Simulation summary

1. rhombohedral lead metastannate in R32, rhombohedral: DFT (PBE) me* 0.59 mₑ
2. Al4P3Bi in Amm2: DFT (PBE) (remark: without LO-TO splitting) top zone-centre optical mode 417 cm^-1
3. ScGaO3 in R32, at 4 GPa: GLLB-SC (remark: doubtful) harmonic average of the effective mass of holes over crystal directions 1.983 mₑ
4. InScN2 in P3m1: WC me* 0.19 mₑ
5. Bi2NClI2 in P-4m2: SevenNet-l3i5 (machine-learned potential) (remark: without LO-TO splitting) top zone-centre optical mode 282 cm^-1
6. platinum diselenide, 2D slab, uniaxially strained in-plane by +1%, normal to a shortest lattice vector: HSE06@PBE calculated electronic band gap 1.9 eV
7. tetragonal LaScNb2O8 in I-4, tetragonal: AM05 cell volume per atom 12 Å3/atom
8. monoclinic Ti2NbMoS8 in C2/m, monoclinic: MACE-MPA-0 (machine-learned potential) lowest ω_opt(Γ) (< 0 if imaginary) -109.2 cm^-1
9. Hf3Mo3C2N4 in P-3m1, at 20 GPa: DFT (PBEsol) density of electronic states g(E) within roughly 0.4 eV on either side of the Fermi level 0.431 states/eV per atom
10. monoclinic Mg2SnGeO4 in Cm, monoclinic, -3% [100] uniaxial strain, lateral dimensions fixed: rev-vdW-DF2 calculated Eg^dir 2.225 eV
11. InGaAl2Sb4 in Cm: DFT-LDA heat of formation -0.2 eV atom⁻¹
12. orthorhombic PdNi4Si10 in Immm, orthorhombic: PET-OMat-S (machine-learned potential) heat of formation -0.3 eV atom⁻¹
13. Ti4NbC2N3 in R3m: DFT (r2SCAN) cell volume per atom 10 Å3/atom
14. monoclinic YScSi2O7 in C2, monoclinic, (001) biaxial strain, ε∥ = +3.6%, ε⊥ = 0: DFT (PBEsol) calculated Eg^dir 4.483 eV
15. Ga6AsSb5 in Cm, +0.75% shear strain between [001] and [010]: DFT (r2SCAN) mean nearest-neighbor separation 2.589 Å, shortest center-to-vertex distance in the As coordination polyhedron 2.489 Å, maximum distance from As to its first-shell neighbors 2.543 Å
16. cubic CdZnGa4O8 in F-43m, cubic, [110] axis strained uniaxially by +1.2%: DFT (PBEsol) me* 0.21 mₑ
17. tetragonal Pb2SnTiO6 in P4mm, tetragonal: DFT (r2SCAN) calculated Eg^dir 2.511 eV
18. Ni2Si3 in P-3m1, on the lattice of Pt2Si3: LDA (VWN) calculated electronic band gap 0.0 eV
19. trigonal Ti2Se3Te in P3m1, trigonal, in the unit cell of Mo2Se3Te: rev-vdW-DF2 mean nearest-neighbor separation 2.573 Å, mean bond length between the Ti site and its 6 nearest neighbours 2.599 Å
20. MgCd2ZnSe4 in I-4, -1.2% biaxial strain in the (001) plane: DFT (PBE) harmonic average of the effective mass of holes over crystal directions 0.269 mₑ, total energy per atom referenced to zero strain 1.483 meV per atom, average in-plane stress (tensile positive) -0.638 GPa
21. monoclinic Hf2ZrTiN4 in Cm, monoclinic, +3% (001) biaxial strain: PET-MAD-S 1.6 (machine-learned potential) total energy per atom referenced to zero strain 27.36 meV per atom, average in-plane stress (tensile positive) 12.37 GPa
22. Ni in I4/mmm: EAM (force field) cell volume per atom 11 Å3/atom [experiment: Ni (Fm-3m): volume 10.94 Å³/atom (293 K, diffraction)]
23. orthorhombic Si3C2Ge in Imm2, orthorhombic: DFT (PBEsol) a-axis lattice constant 3.204 Å, b 10.13 Å, c-axis lattice parameter 4.817 Å, density 3.841 g/cm³, mean nearest-neighbor separation 1.984 Å, shortest center-to-vertex distance in the C coordination polyhedron 1.911 Å
24. rhombohedral Cs4BiNbCl12 in R-3m, rhombohedral: DFT (PBE) lowest ω_opt(Γ) (< 0 if imaginary) -30.48 cm^-1